DFT results

formula; symmetry; case; functional; remark; result; expt.
AlZnLiF6; P-31c, No. 163; -; r2SCAN; -; formation energy -3.30 eV per atom; -
ordered Hf0.5Zr0.5O; Cm, No. 8; -; r2SCAN; -; volume 12.7 Å³ per atom; -
β-Ga2O3; C2/m; -; r2SCAN+rVV10; -; "density 5.98 g/cm³; energy above competing phases -367 meV/atom; cohesive energy 5.07 eV/atom"; density = 5.88 g/cm³ (β, X-ray density), cohesive energy = 4.94 eV per atom (heats of formation)
Ag2ZnIBr3; R-3m; -; r2SCAN+rVV10; -; "density 5.59 g/cm³; energy above competing phases 45 meV/atom; cohesive energy 2.58 eV/atom"; -
LiSiBO4; C222_1, No. 20; -; r2SCAN; -; formation energy -2.73 eV per atom; -
Pd2ScY; Fm-3m, No. 225; -; r2SCAN+rVV10; -; volume 19.4 Å³ per atom; -
ZrSiTe; I4/mmm, No. 139; -; r2SCAN; -; volume 25.8 Å³ per atom; ZrSiTe (P4/nmm): volume = 21.66 Å³/atom (295 K, diffraction)
ScCuTe2; I-42d, No. 122; -; HSE06; -; calculated band gap 1.84 eV; -
GaSb grown at 700 °C (anion share 0.5) with Zn at a doping level of 10^18 cm⁻³; -; -; VASP (PBEsol with hybrid band edges); -; "log10 of the holes per cm³ 18.58; log10 of the compensating charge per cm³ 15.46; log10 of the solubility per cm³ 20.33; supersaturation -0.869 eV"; -
Pb5Al27Mn10Ti5; P4mm, No. 99; -; r2SCAN; the magnetic order is undecided; "largest atomic moment 2.93 μB; magnetisation 0.08 T; size of the spin polarisation at Fermi level 6 %; lead of parallel spins over the best other order -2 meV per magnetic atom"; -
NbMg3LiO6; C2, No. 5; -; r2SCAN+rVV10; -; "density 4.04 g/cm³; energy above competing phases 70 meV/atom; cohesive energy 5.69 eV/atom"; -
GdLiO2; Pnma, No. 62; -; r2SCAN; -; volume 12.9 Å³ per atom; -
VOs2Be; Fm-3m; interstitial H; r2SCAN; -; "binding energy of one added H atom -0.49 eV; volume that one added H atom takes up 2.8 Å³; change of the cell's net moment with one H atom added 0.00 μB"; -
LiSbF6; R-3, No. 148; -; PET-OMat, on slabs that it relaxed and DFT didn't; -; "mean surface energy of the equilibrium shape, from slabs that a learned potential alone relaxed 0.12 J/m²; share of the equilibrium shape on its main form of face, from slabs that a learned potential alone relaxed 100 %; flatness of the equilibrium shape, from slabs that a learned potential alone relaxed 1; elongation of the equilibrium shape, from slabs that a learned potential alone relaxed 1.09; sphericity of the equilibrium shape, from slabs that a learned potential alone relaxed 0.80"; -
Ba5Nb4O15; P-3m1; -; r2SCAN; -; volume 14.4 Å³ per atom; volume = 14.28 Å³/atom (298 K, diffraction)
WS2 grown at 1100 °C (anion share 0.75) with Nb at a doping level of 10^20.6 cm⁻³; -; -; HSE06 defect energies with mass action; -; "log10 of the holes per cm³ 20.60; supersaturation -0.0189 eV"; -